Computed values

[r2SCAN] Sc2BiSbSe4Te2, ultrathin sheet, in-plane εxx = εyy = -2%: mean electron mass = 0.90 electron masses
[PET-OMat-S+D3(BJ) (machine-learned potential)] WMoSe4 in P-6m2, +0.8% biaxial strain in the (0001) plane: volume = 20.1 Å³ per atom
[PBE+U] LaYV2O6 in Pmn2_1, +4.5% [001]/[100] shear strain: computed band gap = 2.26 eV
[PBEsol] YTe (yttrium monotelluride) in P-6m2: energy of formation = -1.36 eV per atom
[PBEsol] K3W4O12 in Im-3m, under 16 GPa pressure (remark: doubtful): density of states within about 0.4 eV of the Fermi level = 0.159 states/eV per atom
[SevenNet-l3i5 (machine-learned potential)] In2Ga3N5 in C2: shear modulus (Hill average) = 69.39 GPa, Young's modulus (Hill average) = 180.7 GPa, Poisson's ratio (Hill average) = 0.302, Vickers hardness (empirical estimate) = 10.48 GPa, longitudinal speed of sound in a polycrystal = 6.226 km/s, transverse speed of sound in a polycrystal = 3.314 km/s
[PBE] Sn2ZnO3, ultrathin sheet, in-plane εxx = εyy = +2%: ionization potential = 5.08 eV
[PBEsol] SrCaPI in Pmm2: lowest optical phonon at the zone centre (negative if imaginary) = 32.58 cm⁻¹
[PBEsol] Li2Fe2PAs in P4mm, magnetic ordering: ferromagnetic: density of states within about 0.4 eV of the Fermi level = 0.558 states/eV per atom, largest spin moment on one atom = 0.002 μB, spin polarisation near the Fermi level = -12.74 %
[PBE] Rb3K3Ag2O2 in P-4m2 (remark: without LO-TO splitting): top optical phonon = 260 cm⁻¹
[PBE+U] La3Fe5TiO14 in P321: volume = 13.6 Å³ per atom
[LDA] rock-salt PbSe in Fm-3m, -3% uniaxial strain along [111]: volume = 26.8 Å³ per atom [observed: unstrained PbSe (Fm-3m): volume = 28.67 Å³/atom (298 K, diffraction)]
[PBE] Er3V9Pd2 in Immm: volume = 17.6 Å³ per atom
[PBE] Ge (germanium): density of states within about 0.2 eV of the Fermi level = 0.030 states/eV per atom, shear modulus (Hill average) = 43.56 GPa, Young's modulus (Hill average) = 104.9 GPa, elastic constant C11 = 102.5 GPa, elastic constant C12 = 37.44 GPa, elastic constant C44 = 52.95 GPa [observed: shear modulus = 54.8 GPa, Young's modulus = 138 GPa, C11 = 131.5 GPa (298 K), C12 = 48.3 GPa (single crystal, 298 K), C44 = 67.1 GPa (single crystal, 298 K)]
[PBEsol] Ni3Au in Pm-3m: volume = 12.0 Å³ per atom
[HSE06@PBE] HgSbSeS2, ultrathin sheet, in-plane εxx = εyy = +3.2%: ionization potential = 6.61 eV